Computed values

At the r²SCAN level, ScRu3Al2 (Cmmm) shows a mean atoms-in-molecules (AIM) basin volume for Sc of 9.3 Å³, a mean atoms-in-molecules (AIM) basin volume for Ru of 21.5 Å³ and a mean atoms-in-molecules (AIM) basin volume for Al of 6.0 Å³.
At the r²SCAN level, Cu1 Ir5 Y6 (Immm) shows an average Bader charge of Y of 1.67 e, an average Bader charge of Ir of -1.83 e and an average Bader charge of Cu of -0.85 e.
According to HSE06, strontium monofluorophosphate (P2_1/c) has a theoretical minimum direct band gap of 7.56 eV and a theoretical Eg^SOC of 7.43 eV.
When Ce1 K2 N6 O18 (phase not stated) is measured, the refractive index is 1.659 (at 589 nm, least principal value). According to r2SCAN shifted to the HSE06 gap, Ce1 K2 N6 O18 (P2_1/c) has a n(589 nm) at 57° from c of 1.81, a n(589 nm) at 25° from the a axis of 1.85 and a nb(589 nm) of 1.87.
At the r²SCAN level, Ac1 Cu1 S2 (P2_1/c) shows a theoretical minimum direct band gap of 1.56 eV and a theoretical Eg^SOC of 1.56 eV.
In the lab, ZrO2 (monoclinic, P21/c) shows a formation enthalpy of -1094.8 kJ/mol (298 K). According to r²SCAN, zirconium dioxide (Pnma) has a ΔEf of -3.7 eV/atom.
At the r²SCAN level, As2 C2 Mn1 Ti3 (P3m1) shows a Js of 0.23 T and a spin polarization at the Fermi level of -6 %.
According to r2SCAN+U+rVV10, Br3 Cl1 Co2 (Pmm2) has an in-plane electron effective mass of 6.1 m₀, a density-of-states mass of conduction electrons of 9.9 m₀, a NC (300 K) of 7.9e+20 per cm³, a gap to the next-higher conduction band in the same spin channel of 0.01 eV, a hole effective mass of 2.1 m₀ and an in-plane hole effective mass of 1.4 m₀.
At the r2SCAN+rVV10 level, C3H7N9O (P2_1/c) shows a first-neighbor distance r(H–N) of 1.03 Å, a first-neighbor distance r(C–N) of 1.29 Å, a closest N–N contact distance of 1.31 Å and a first-neighbor distance r(C–O) of 1.37 Å.
At the r2SCAN+rVV10 level, Ge3 Li1 Sb1 Te5 (R3m) shows an unsigned quadrupole coupling constant (QCC) of Sb of 42.7 MHz and a max. NQR freq. (Sb) of 12.8 MHz.
At the r²SCAN level, Co1 Hf1 Zr1 (Ima2) shows a per-atom electron population of the occupied Hf(5d) states of 3.1, an occupied Hf 5d band centre relative to EF of -1.85 eV, a per-atom electron population of the occupied Zr(4d) states of 3.1, an occupied Zr 4d band centre relative to EF of -1.84 eV, a per-atom electron population of the occupied Co(3d) states of 7.8 and an occupied Co 3d band centre relative to EF of -2.16 eV.
As measured, Ca1 Ga1 Ge1 (P63/mmc) has a volume of 22.31 Å³/atom (diffraction). According to r²SCAN, Ca1 Ga1 Ge1 (C2/m) has a mean atomic volume of 22 Å³ per atom.
According to r²SCAN, In3 La2 Pt4 Sn1 (P-4m2) has a R(450 nm) of 39 %, a R(550 nm) of 53 %, a R(633 nm) of 58 % and a R(650 nm) of 59 %.
At the r²SCAN level, LaAg2In2 (I4/mmm) shows an EFG Vzz (La) of 3.81 ×10²¹ V/m², a (Vxx − Vyy)/Vzz at the La site of 0.00, an unsigned quadrupole coupling constant (QCC) of La of 19.0 MHz, a max. NQR freq. (La) of 4.07 MHz, an EFG Vzz (Ag) of -0.73 ×10²¹ V/m² and a (Vxx − Vyy)/Vzz at the Ag site of 0.00.
According to r2SCAN+U, Cs3 La3 O8 Pu1 (R-3m) has a per-atom electron population of the occupied Cs(5p) states of 5.9, an occupied Cs 5p band center relative to the valence band maximum of -8.76 eV, a per-atom electron population of the occupied La(5d) states of 1.2, an occupied La 5d band center relative to the valence band maximum of -2.58 eV, a per-atom electron population of the occupied La(4f) states of 0.2 and an occupied La 4f band center relative to the valence band maximum of -1.71 eV.
At the r²SCAN level, Cr2 Ga3 Zn9 (P-3m1) shows a ΘCW of -2290 K.
According to r2SCAN shifted to the HSE06 gap, Ag1 La2 S4 (P2_1/c) has a direct optical absorption onset E_onset at 1 μm⁻¹ of 2.86 eV, a theoretical absorption threshold measured from the band-gap energy of 0.17 eV, a direct optical absorption onset E_onset at 10 μm⁻¹ of 3.37 eV, a direct optical absorption coefficient α at λ = 589 nm of 0.00 per μm and an ideal solar conversion efficiency of a 0.5 micron thick PV cell without phonon-assisted absorption of 6.0 %.
According to r²SCAN, Hf5IrZn4 (P4/mmm) has an interband ε2 averaged over 800–2500 nm of 30.
According to r²SCAN, In1 La1 Y1 (P6_3/mmc) has a bulk modulus B of 47 GPa.
According to r²SCAN, B1 O3 Rb1 Sr1 (P6_3/mmc) has a valence-band separation Ev1 − Ev2 of 0.00 eV.
At the r²SCAN level, Am1 B4 O7 (Pmn2_1) shows an average Bader charge of Am of 1.64 e, an average Bader charge of B of 2.44 e and an average Bader charge of O of -1.63 e.
According to r²SCAN, Al2 C2 Ti3 V1 (P3m1) has a R(450 nm) of 46 %, a R(550 nm) of 44 %, a R(633 nm) of 45 % and a R(650 nm) of 45 %.
At the r2SCAN shifted to the HSE06 gap level, Ag1 C2 O6 Tl1 (R-3) shows an ordinary refractive index at 589 nm of 2.15 and a refractive index for 589 nm light polarised parallel to the c-axis of 1.89.
According to r²SCAN, Ni2 Pt1 Rh5 (I4/mmm) has a Js of 0.55 T and a spin polarization at the Fermi level of -34 %.
At the r²SCAN level, In3 Mg2 Pd3 (P6_3/mcm) shows a free-carrier plasma frequency of 4.65 eV, an rms Fermi velocity ⟨v_F²⟩^(1/2) of 8.81 ×10⁵ m/s, a λ × ρ0 of 21.1 ×10⁻¹⁶ Ω m², a lowest Drude plasma frequency of 4.63 eV, a maximum Drude plasma frequency of 4.70 eV and a figure of merit ρλ along the optimal transport axis of 18.8 ×10⁻¹⁶ Ω m².
At the r²SCAN level, La1 Pd4 Sb2 (P4_2/mnm) shows an unsigned quadrupole coupling constant (QCC) of Pd of 29.6 MHz, a max. NQR freq. (Pd) of 8.11 MHz, an EFG Vzz (Sb) of -18.4 ×10²¹ V/m², a (Vxx − Vyy)/Vzz at the Sb site of 0.77, an unsigned quadrupole coupling constant (QCC) of Sb of 242 MHz and a max. NQR freq. (Sb) of 66.4 MHz.
At the r²SCAN level, Ca2 Cu3 Ga4 Ir1 (P-4m2) shows an EFG Vzz (Ca) of 0.38 ×10²¹ V/m², a (Vxx − Vyy)/Vzz at the Ca site of 0.79, an unsigned quadrupole coupling constant (QCC) of Ca of 0.374 MHz and a max. NQR freq. (Ca) of 0.075 MHz.
At the r²SCAN level, Ag1 Ga4 Pt3 Y2 (P-4m2) shows a DOS at the Fermi level of 0.48 per eV per atom.
At the r²SCAN level, Ag1 Au5 Pd4 (P4/mmm) shows a ΔEf of -0.1 eV/atom.
According to r²SCAN, Ac1 Hf1 K1 O4 (I4mm) has a first-neighbor distance r(Hf–O) of 2.01 Å, a first-neighbor distance r(Ac–O) of 2.46 Å and a first-neighbor distance r(K–O) of 2.54 Å.
At the r²SCAN level, Cs1 F6 Te1 Tl1 (P3) shows a first-neighbor distance r(Te–F) of 1.97 Å, a first-neighbor distance r(Tl–F) of 2.73 Å and a first-neighbor distance r(Cs–F) of 3.03 Å.
According to HSE06, Am1 Fe1 O6 Sr2 (Fm-3m) has a theoretical band-gap energy of 2.4 eV.